First-principles data

At the LDA (VWN) level, MoPI [P63mc] shows a mean density of states in a window of roughly ±0.2 eV centred on EF of 0.254 states/eV per atom.
At the r2SCAN level, a 2D sheet of PtTaS₃Te (remark: doubtful) shows a work function φ of 5.11 eV.
At the CHGNet 0.3.0 (machine-learned potential) level, the (11-20) surface of delafossite CuGaO2 [R-3m] (5.9 Å film) shows an E_surf of 0.57 J/m^2.
According to HSE06, the (112̄0) face of SnGe₄STe₄ [#160] (film thickness 6.3 Å) has a calculated lowest direct bandgap of 0.876 eV.
At the PBE level, CoNiO₂ [#166] shows a ⟨vF⟩ of 2.754 10⁵ m/s.
At the HSEsol level, the (112̄0) face of B₂NP [#160] (film thickness 8.7 Å) shows a conduction band minimum below the vacuum level of 4.21 eV.
At the HSE03 level, a neutral vacant N site in Ge₃N₄ [#220] (28-atom supercell) (remark: doubtful) shows a net spin magnetisation per cell of 0.250 μB and a maximum site-projected spin moment of 0.030 μB.
According to PBE, an In substitutional on Cd in ZnCdSe₂ [#160] (on 1 of 7 sublattice sites) has a unit cell dimension a of 4.232 Å, a c-axis length of 20.90 Å, an avg. dopant–NN distance (4 neighbors) of 2.663 Å and an atomic volume change ΔΩ/Ω0 of 1.477 %.
At the PBE+D3(BJ) level, a sheet of Zr2Sn2S5Se3 [Pm] (2 layers) shows a cleaving energy of 0.40 J/m^2.
At the PBE level, the (112̄0) face of Al₃GaInAs₅ [#160] (film thickness 6.2 Å) shows an ionization potential of 5.20 eV.
According to PBEsol, the (100) face of NiFe₂ [#12] (film thickness 18.4 Å) has a magnetic moment of 1.86 Bohr magnetons per atom.
At the PBEsol level, Sc2AlN3 [C2/m] shows an average electron effective mass of 0.27 m_0.
According to PBEsol, the (10-10) surface of CrMn3Te4 [P-3m1] (3.6 Å film) (remark: not the ground state; doubtful) has a mean density of states in a window of roughly ±0.2 eV centred on EF of 0.766 states/eV per atom and a near-EF spin polarization of -4.74 %.
At the rVV10 level, a sheet of 2H-NbS2 [P63/mmc] (4 layers) shows a work function φ of 6.24 eV.
According to LDA, PdSe₂ [#205] has a V/N of 18.8 Å3/atom. As measured, PdSe2 (Pbca) has a volume of 21.20 Å³/atom (diffraction).
According to PBEsol, PbSe [#139] (biaxially strained by +1% in the (001) plane) has a unit cell dimension a of 4.407 Å and a c-axis length of 6.075 Å.